First-principles data

CsYCdCl<sub>6</sub> (P312), in the CsYCdBr<sub>6</sub> lattice by r2SCAN+SOC => theoretical minimum vertical band gap 4.506 eV
Na3AgF3Br (Pm-3m) by r2SCAN meta-GGA => theoretical minimum vertical band gap 3.487 eV
BaNiO3 (P63mc), (0001) in-plane biaxial strain of +2% by r2SCANh => theoretical minimum vertical band gap 2.810 eV
zinc-blende CdTe (F-43m), +1% uniaxial strain along [111] by DD-RSH-CAM => theoretical minimum vertical band gap 1.518 eV [experiment: unstrained CdTe (F-43m): band gap 1.45 eV (bulk)]
orthorhombic perovskite KNbO<sub>3</sub>, -2.4% isotropic strain within the (001) plane by HSE06 hybrid DFT => theoretical minimum vertical band gap 4.466 eV
SrCuAgGeS3Se (P1), at 8 GPa by HISS (remark: doubtful: this method may have relaxed the cell to another structure than the given one) => theoretical minimum vertical band gap 2.102 eV
SrNiTeO<sub>6</sub> (P312), +3.6% (0001) biaxial strain, out-of-plane dimension fixed by HSE06 hybrid DFT => theoretical minimum vertical band gap 3.004 eV
La<sub>2</sub>Hf<sub>2</sub>O<sub>7</sub> (Fd-3m), in the Lu<sub>2</sub>Hf<sub>2</sub>O<sub>7</sub> lattice by DD-RSH-CAM => theoretical minimum vertical band gap 7.233 eV
HfSnSSe<sub>3</sub> (P3m1), under 1.5 GPa pressure by DD-RSH-CAM+SOC => theoretical minimum vertical band gap 1.784 eV
Mg2ZnO3 (P4/nmm), +3% uniaxial strain along [100] by HSE06 hybrid DFT => theoretical minimum vertical band gap 4.759 eV
SrGeP2O8 (C2/m), -0.5% uniaxial strain along [010] by HSE06 hybrid DFT => theoretical minimum vertical band gap 6.676 eV
InAl<sub>3</sub>Bi<sub>4</sub> (P3m1), in the InAl<sub>3</sub>Sb<sub>4</sub> lattice by HSE06 hybrid DFT => theoretical minimum vertical band gap 0.238 eV
LiScAlBiO<sub>6</sub> (R3), -3% uniaxial strain parallel to [1-100] by DD-r2SCANH => theoretical minimum vertical band gap 3.569 eV
Na<sub>2</sub>LaBiTeS<sub>3</sub> (Pm), +1% uniaxial deformation along [001], cell otherwise fixed by r2SCAN0 => theoretical minimum vertical band gap 3.519 eV
B<sub>2</sub>Ga<sub>2</sub>Al<sub>3</sub>P<sub>7</sub> (R3m) by HSE06 hybrid DFT => theoretical minimum vertical band gap 1.858 eV
Pb<sub>3</sub>ZnSn<sub>2</sub>Te<sub>6</sub> (Amm2) by HISS => theoretical minimum vertical band gap 0.860 eV
XeF2 (I4/mmm) by r2SCAN+D3(BJ) => theoretical minimum vertical band gap 3.234 eV
2H-SiC (P63mc), +3.6% shear strain between [11-20] and [1-100] by DFT (PBEsol) => theoretical minimum vertical band gap 3.724 eV [experiment: unstrained SiC (3C, F-43m): smallest direct gap 6.0 eV (298 K)]
CsRbTeSe (P3m1) by HSE06 hybrid DFT => theoretical minimum vertical band gap 1.936 eV
zinc-blende CdS (F-43m), +0.5% biaxial strain in the (110) plane by WC => theoretical minimum vertical band gap 0.942 eV [experiment: unstrained CdS (sphalerite, F-43m): band gap 2.4 eV]
BeAg2TiSe4 (I-42m) by DD-RSH-CAM => theoretical minimum vertical band gap 2.324 eV
Cs6OTe2 (Fm-3m) by N12 => theoretical minimum vertical band gap 1.505 eV
LuCuO<sub>2</sub> (P6<sub>3</sub>/mmc) by TM => theoretical minimum vertical band gap 2.454 eV
B2Al4P5As (P3m1), +1.5% biaxial strain in the (0001) plane, other dimensions held by HSE06 hybrid DFT => theoretical minimum vertical band gap 1.363 eV, E<sub>strain</sub> 5.482 meV per atom, mean in-plane stress (negative in compression) 3.177 GPa
IrPSe (Pmn2<sub>1</sub>), in the IrPTe lattice by HSE06 hybrid DFT => theoretical minimum vertical band gap 2.115 eV
MoSTe (Cm), -1.5% uniaxial strain parallel to [010] by HSE06+D3(BJ) => theoretical minimum vertical band gap 1.649 eV, E<sub>strain</sub> 2.785 meV per atom, uniaxial tensile stress (negative in compression) -3.038 GPa
BeO (F-43m) by DD-r2SCANH => theoretical minimum vertical band gap 11.68 eV [experiment: BeO (wurtzite, P63mc): band gap 10.6 eV]
ZrTi<sub>2</sub>Ni<sub>3</sub>Si<sub>3</sub> (P3m1), +3% isotropic strain within the (0001) plane by QSGW => theoretical minimum vertical band gap 1.289 eV
In<sub>2</sub>BP<sub>3</sub> (I-4m2), +1.5% uniaxial strain parallel to [001] by TPSS => theoretical minimum vertical band gap 0.342 eV
NaBC (P63/mmc), -3% biaxial strain in the (0001) plane by DFT-LDA => theoretical minimum vertical band gap 0.435 eV
cubic perovskite SrSiO<sub>3</sub> by DFT (PBEsol) => theoretical minimum vertical band gap 3.598 eV
Al<sub>2</sub>GeSe (I-42d) by r2SCAN+rVV10 => theoretical minimum vertical band gap 1.674 eV